DFT results

Formula  Space group  System  Method  Remark  Result  observed
Co1 Ga1 Ge1  #129  -  DFT (PBEsol)  -  lattice constant a 3.920 Å; lattice constant c 5.455 Å; density 7.975 g/cm³; mean distance to the nearest neighbour 2.449 Å; shortest distance from Ge to its first shell of neighbours 2.434 Å; longest distance from Ge to its first shell of neighbours 2.978 Å  -
Ge3 S1 Se3 Te2  #156  (0001) plane strained biaxially by -1.2%  r2SCAN+D3(BJ)  -  lattice constant a 3.567 Å; lattice constant c 19.22 Å; density 5.816 g/cm³; mean distance to the nearest neighbour 2.588 Å; shortest distance from Ge to its first shell of neighbours 2.467 Å; longest distance from Ge to its first shell of neighbours 2.544 Å  -
Ba3SrNi4O8  Imm2  +1% uniaxial strain along [001]  r2SCAN meta-GGA  -  lattice constant a 5.651 Å; lattice constant b 9.450 Å; lattice constant c 9.184 Å; density 5.840 g/cm³; mean distance to the nearest neighbour 2.077 Å; shortest distance from O to its first shell of neighbours 1.875 Å  -
TiNb3CN3  P3m1  -0.8% biaxial strain in the (0001) plane  r2SCAN meta-GGA  -  lattice constant a 3.027 Å; lattice constant c 10.75 Å; density 7.409 g/cm³; mean distance to the nearest neighbour 2.175 Å; shortest distance from Ti to its first shell of neighbours 2.093 Å; longest distance from Ti to its first shell of neighbours 2.245 Å  -
Cu4 Ti1  #87  (001) plane strained biaxially by +4.5%  r2SCAN meta-GGA  -  lattice constant a 6.066 Å; lattice constant c 3.404 Å; density 8.010 g/cm³; mean distance to the nearest neighbour 2.548 Å; shortest distance from Ti to its first shell of neighbours 2.591 Å; longest distance from Ti to its first shell of neighbours 2.675 Å  unstrained Cu4 Ti1 (α, D1a, MoNi4 type, I4/m): a = 5.84, c = 3.62 Å
TaMo3  Immm  -1% uniaxial strain along [001]  r2SCAN meta-GGA  -  lattice constant a 3.194 Å; lattice constant b 4.529 Å; lattice constant c 8.927 Å; density 12.06 g/cm³; mean distance to the nearest neighbour 2.730 Å; shortest distance from Ta to its first shell of neighbours 2.771 Å  -
Co1 O6 Sr3 V1  #167  -  PBE+U  -  lattice constant a 9.792 Å; lattice constant c 10.94 Å  -
Hf1 La1 N1 O2  #51  P = 7.5 GPa  r2SCAN meta-GGA  -  lattice constant a 5.849 Å; lattice constant b 3.925 Å; lattice constant c 5.874 Å; density 8.948 g/cm³; mean distance to the nearest neighbour 2.127 Å; shortest distance from N to its first shell of neighbours 2.032 Å  -
Mg2 Mn1 Zr2  #139  under uniaxial strain of -2% in the [110] direction  r2SCAN meta-GGA  -  lattice constant a 3.125 Å; lattice constant c 20.77 Å; density 4.686 g/cm³; mean distance to the nearest neighbour 2.851 Å; shortest distance from Zr to its first shell of neighbours 2.668 Å; longest distance from Zr to its first shell of neighbours 2.746 Å  -
Ag1 Mn1 S4 Ti1  #74  -  r2SCAN meta-GGA  -  lattice constant a 7.073 Å; lattice constant b 7.193 Å; lattice constant c 10.78 Å; density 4.106 g/cm³; mean distance to the nearest neighbour 2.414 Å; shortest distance from Mn to its first shell of neighbours 2.398 Å  -
TaNb3N4  P21/m  at 6 GPa  r2SCAN meta-GGA  doubtful: the cell's symmetry or starting geometry may have kept it from a lower structure  lattice constant a 6.257 Å; lattice constant b 4.337 Å; lattice constant c 6.996 Å; density 10.12 g/cm³; mean distance to the nearest neighbour 2.135 Å; shortest distance from N to its first shell of neighbours 2.066 Å  -
C2 N2  #61  (001) plane strained biaxially by +1%  HSE06+D3  -  lattice constant a 6.205 Å; lattice constant b 7.241 Å; lattice constant c 6.276 Å; density 1.226 g/cm³; mean distance to the nearest neighbour 1.153 Å; shortest distance from N to its first shell of neighbours 1.153 Å  -
Zr2SnSSe5  Cm  -0.8% biaxial strain in the (001) plane  r2SCAN+D3(BJ)  -  lattice constant a 6.525 Å; lattice constant b 11.24 Å; lattice constant c 6.233 Å; density 5.289 g/cm³; mean distance to the nearest neighbour 2.628 Å; shortest distance from S to its first shell of neighbours 2.534 Å  -
Ge1 O1 Sr3  #62  under uniaxial strain of -2.4% in the [010] direction  r2SCAN meta-GGA  -  lattice constant a 7.191 Å; lattice constant b 9.883 Å; lattice constant c 7.187 Å; density 4.571 g/cm³; mean distance to the nearest neighbour 2.669 Å; shortest distance from Sr to its first shell of neighbours 2.512 Å  Ge1 O1 Sr3 (Pnma): a = 7.15, b = 10.1, c = 7.13 Å (X-ray diffraction, on the paper's own axes)
Ag2 Ca2 Ga1 Sn3  #8  P = 0.5 GPa  r2SCAN meta-GGA  -  lattice constant a 11.37 Å; lattice constant b 4.621 Å; lattice constant c 7.191 Å; density 6.354 g/cm³; mean distance to the nearest neighbour 2.895 Å  -
PbSn2ZnTe4  P4mm  at 8 GPa  r2SCAN meta-GGA  -  lattice constant a 4.255 Å; lattice constant c 11.97 Å; density 7.818 g/cm³; mean distance to the nearest neighbour 2.908 Å; shortest distance from Sn to its first shell of neighbours 2.879 Å; longest distance from Sn to its first shell of neighbours 3.186 Å  -
Cd1 Mn1 Te2  #8  -  r2SCAN meta-GGA  -  lattice constant a 7.863 Å; lattice constant b 4.576 Å; lattice constant c 7.882 Å; density 5.247 g/cm³; mean distance to the nearest neighbour 2.762 Å; β of the conventional cell 109.4 °  -
Al1 Pt1 V1  #194  AFM, alternating (0001) planes  DFT (PBEsol)  -  lattice constant a 4.365 Å; lattice constant c 5.182 Å; density 10.61 g/cm³; mean distance to the nearest neighbour 2.544 Å  -
Zr6SiGe5  C2  -  r2SCAN meta-GGA  -  lattice constant a 8.581 Å; lattice constant b 10.11 Å; lattice constant c 5.420 Å; density 7.002 g/cm³; mean distance to the nearest neighbour 2.658 Å; β of the conventional cell 108.8 °  -
ordered PtSSe0.5Te0.5  #11  -  DFT (PBEsol)  doubtful  lattice constant a 5.013 Å  -
C6H9NO4S  P21/c  -  HSE06+D3  -  lattice constant a 10.13 Å; lattice constant b 7.029 Å; lattice constant c 11.37 Å; density 1.592 g/cm³; mean distance to the nearest neighbour 1.158 Å; β of the conventional cell 99.82 °  -
Ca2 Co1 Ru1 Sn4  #38  (001) plane strained biaxially by +1%  r2SCAN meta-GGA  -  lattice constant a 7.498 Å; lattice constant b 4.312 Å; lattice constant c 10.88 Å; density 6.754 g/cm³; mean distance to the nearest neighbour 2.761 Å; shortest distance from Ru to its first shell of neighbours 2.737 Å  -
Si5S6  C2/m  +1.6% uniaxial strain along [100]  r2SCAN meta-GGA  -  lattice constant a 6.333 Å; density 2.722 g/cm³; mean transverse strain 0.197 %  -
B4 Ta1 W3  #38  (100) plane strained biaxially by +1%  r2SCAN meta-GGA  -  lattice constant a 6.164 Å; lattice constant b 3.227 Å; lattice constant c 8.612 Å; density 15.04 g/cm³; mean distance to the nearest neighbour 2.096 Å; shortest distance from W to its first shell of neighbours 2.330 Å  -